First-principles data

Calculations on Y₆C₂N (100) (C2/m, #12) with r2SCAN meta-GGA yield a γ_surf of 1.00 J/m².

Calculations on the (101) surface of Ag2BeSnTe4 (I-4) with r2SCAN meta-GGA yield a γ_surf of 0.30 J/m².

With r2SCAN meta-GGA, we obtain for Sr₂Pt₃ (R3̄m, #166) an atomic volume of 23.3 Å³/atom.

With r2SCAN+U, we obtain for Na2NpO4 (Pbca) (remark: the crystal is unstable) an energy cost of O₂ loss of 2.91 eV per molecule.

Calculations on Rb₂MoO₄ (C2/m, #12) with r2SCAN+rVV10 yield an atomic volume of 19.6 Å³/atom. Measurements on it find a volume of 20.24 Å³/atom (diffraction).

With r2SCAN meta-GGA, we obtain for GdVO₄ (I4₁/a, #88) (remark: without LO-TO splitting) a maximum zone-center phonon frequency (no LO-TO splitting) of 847 cm^-1. Experiment gives it a highest zone-centre phonon of 830 cm⁻¹ (Raman).

With r2SCAN meta-GGA, we obtain for HfGe₂O₆ (111̄) (C2/c, #15) a γ_surf of 0.88 J/m².

Calculations on ordered MgGe₀.₅Si₀.₅N₂ (Pc, #7) with r2SCAN meta-GGA yield a ΔH_f of -1.05 eV per atom.

Calculations on MgV8O20 (Pm) with r2SCAN+rVV10 (remark: the magnetic order is undecided) yield a net magnetization of 0.07 μ_B/atom.

With r2SCAN meta-GGA, we obtain for a neutral In vacancy in ScInS3 (I41/amd) a ΔM_tot per vacancy of 0.00 μB.

With r2SCAN meta-GGA, we obtain for Fe₁₅O₁₆ (001) (P1, #1) a γ_surf of 0.77 J/m².

Calculations on Y2(SeO4)3 (Pbcn) with HSE06 hybrid DFT yield a ΔH_f of -1.67 eV per atom.

With HSE06, as a correction to r2SCAN+rVV10, we obtain for ordered ZnTe₀.₂₅Se₀.₅S₀.₂₅ (102) (I4̄, #82) (against: TiO2) an ionization energy (HSE06) of 6.12 eV and a HSE06 electron affinity of 3.69 eV.

With r2SCAN, of the electrons alone, at long wavelengths, we obtain for TaBO4 (I41/amd) an optical birefringence of 0.005 and an optical refractive index of 2.187.

Calculations on V₇O₁₃ (P1̄, #2) with r2SCAN+U yield a bulk modulus B_0 of 208 GPa.

With r2SCAN meta-GGA, we obtain for TiTc2Sb (Fm-3m) an average formation energy E_f for a vacancy set of 1.44 eV.

Calculations on the (010) surface of Rh3B (Cmcm) with the study of adsorption in HSE06 (starting from r2SCAN's structures) yield a hydrogen adsorption energy calculated with the HSE06 hybrid functional of -0.617 eV.

Calculations on Ba₂InO₃Br (P4/nmm, #129) with r2SCAN meta-GGA yield a mass density of 6.06 g/cm³, a formation energy with respect to competing phases of -23 meV/atom and an atomisation energy per atom of 4.81 eV per atom.

With a search for surface states (r2SCAN), we obtain for double perovskite Ba2ScTaO6 (Fm-3m) a calculated in-gap extent of occupied surface states above the bulk VBM of 0.90 eV.

Calculations on Al6C3N2 (R-3m) with r2SCAN meta-GGA yield a mass density of 3.15 g/cm³, a formation energy with respect to competing phases of 58 meV/atom and an atomisation energy per atom of 5.58 eV per atom. In the lab, it shows a density of 3.076 g/cm³ (X-ray density, X-ray diffraction).

With HSE06 hybrid DFT, we obtain for Ba₂HgO₃ (R3̄m, #166) a calculated smallest direct band-gap energy E_g,dir of 3.56 eV, a calculated band gap with SOC of 3.48 eV, a mass density of 6.39 g/cm³ and a formation energy with respect to competing phases of 10 meV/atom.

With r2SCAN meta-GGA, we obtain for V₅Se₄ (201̄) (C2/m, #12) (remark: on (20−1), N next to V, H to Se) a r2SCAN dissociative adsorption energy of NH₃ (adjacent fragments) of 1.83 eV.

With r2SCAN meta-GGA, we obtain for Gd₁₂Ta₃AsO₂₈ (C2/m, #12) a mass density of 8.34 g/cm³, a formation energy with respect to competing phases of 15 meV/atom and an atomisation energy per atom of 6.99 eV per atom.

Calculations on ordered CdTe₀.₇₅Se₀.₂₅ (P4̄3m, #215) (start: r²SCAN) with GW (G₀W₀@r2SCAN) yield a calculated bandgap energy of 1.62 eV.